DFT results

As measured, PdSb2 (Pa-3) has a volume of 22.45 Å³/atom (diffraction).
Q: What does GGA-PBEsol give for pyrite-type palladium diantimonide?
A: The volume is 22.6 Å³ per atom.

As measured, CsPbCl3 (Pm-3m) has a volume of 35.22 Å³/atom (diffraction).
Q: What does GGA-PBE give for caesium lead chloride (Amm2, orthorhombic)?
A: The volume is 36.7 Å³ per atom.

Q: What does GGA-PBEsol give for PdTeSe (P3m1, trigonal)?
A: The volume is 21.4 Å³ per atom.

Q: What does SevenNet-0 (machine-learned potential) give for ScInSi2O7 (C2)?
A: The volume is 12.1 Å³ per atom.

Q: What does Stillinger-Weber (force field) give for ZnCdSeS (R3m, rhombohedral)?
A: The volume is 23.6 Å³ per atom.

Q: What does GGA-PBE give for zinc-blende beryllium selenide?
A: The volume is 17.4 Å³ per atom.

Q: What does SevenNet-l3i5 (machine-learned potential) give for Ga3TiO6 (R3, rhombohedral)?
A: The volume is 10.4 Å³ per atom.

In the lab, HfGeO4 (I41/a) shows a volume of 10.34 Å³/atom (diffraction).
Task: estimate the GGA-PBE result for hafnium germanate (Cmmm, orthorhombic).
Answer: volume 11.3 Å³ per atom

Task: estimate the SevenNet-l3i5 (machine-learned potential) result for In3Al2GaZn3O12 (Cm).
Answer: volume 11.8 Å³ per atom

Q: What does GGA-PBEsol give for Al2In4B2Sb7As (Amm2, orthorhombic)?
A: The volume is 28.2 Å³ per atom.

Q: What does GGA-PBEsol give for Zn6Zr3Nb2Hf (Cmm2, orthorhombic)?
A: The volume is 16.8 Å³ per atom.

Task: estimate the optB88-vdW result for SnGeSe3S (Pm, monoclinic).
Answer: volume 24.3 Å³ per atom

Task: estimate the GGA-PBEsol result for NbHfN2 (P-6m2, hexagonal).
Answer: volume 10.9 Å³ per atom

Q: What does PET-OMAD-S (machine-learned potential) give for NbTa2Ti3C6 (P2/m, monoclinic)?
A: The volume is 10.4 Å³ per atom.

Q: What does GGA-PBEsol give for Mo3InSe3 (P63/m)?
A: The volume is 21.2 Å³ per atom.

Task: estimate the PET-OMat-S (machine-learned potential) result for PtCo3Fe4 (P4/mmm, tetragonal).
Answer: volume 12.2 Å³ per atom